{"compound": "2H-SnS₂", "method": "DFT-LDA", "volume [Å³/atom]": 21.8}
{"compound": "ordered Mg₀.₅Zn₀.₅Al₂O₄", "space_group": "F4̄3m, No. 216", "method": "rSCAN", "volume [Å³/atom]": 9.4}
{"compound": "CaYScTe2Se2", "space_group": "P2/m", "method": "DFT (PBEsol)", "volume [Å³/atom]": 28.5}
{"compound": "Ti₇C₂N₅", "space_group": "C2/m, No. 12", "method": "RPBE", "volume [Å³/atom]": 10.0}
{"compound": "ZnAl₂S₄", "space_group": "R3m, No. 160", "method": "PBE+D3(BJ)", "volume [Å³/atom]": 19.1, "observed": "ZnAl2S4 (Fd-3m): volume 17.88 Å³/atom (diffraction)"}
{"compound": "In2AlN2As", "space_group": "Cm", "method": "DFT-LDA", "volume [Å³/atom]": 17.1}
{"compound": "cubic ZnS", "method": "PBE+D3(BJ)", "volume [Å³/atom]": 19.4, "observed": "volume 19.78 Å³/atom (diffraction)"}
{"compound": "CsCl-type TiOs", "method": "DFT (PBEsol)", "volume [Å³/atom]": 14.3, "observed": "volume 14.61 Å³/atom (diffraction)"}
{"compound": "TiS₂", "space_group": "P3̄m1, No. 164", "method": "DFT-LDA", "volume [Å³/atom]": 17.3, "observed": "volume 18.96 Å³/atom (diffraction)"}
{"compound": "LaYO3", "space_group": "P3m1", "method": "SevenNet-0 (machine-learned potential)", "volume [Å³/atom]": 15.3}
{"compound": "NaSc₂AgO₄", "space_group": "C2/m, No. 12", "method": "MACE-MPA-0+D3(BJ) (machine-learned potential)", "volume [Å³/atom]": 12.2}
{"compound": "Ge6Si", "space_group": "C2/m", "method": "DFT (PBE)", "volume [Å³/atom]": 23.3}
{"compound": "AgF", "space_group": "I4/mmm, No. 139", "method": "DFT (PBEsol)", "volume [Å³/atom]": 14.5, "observed": "AgF (Fm-3m): volume 14.89 Å³/atom (diffraction)"}
{"compound": "CoNiFe₁₄N₄", "space_group": "I4/mmm, No. 139", "method": "DFT (PBE)", "volume [Å³/atom]": 10.8}
{"compound": "TiAl", "space_group": "P6̄m2, No. 187", "method": "PET-OMAD-S (machine-learned potential)", "volume [Å³/atom]": 16.0}
{"compound": "ordered In₀.₅Ga₀.₂₅Al₀.₂₅Sb₀.₂₅As₀.₇₅", "space_group": "Pmm2, No. 25", "method": "DFT (PBEsol)", "volume [Å³/atom]": 26.8}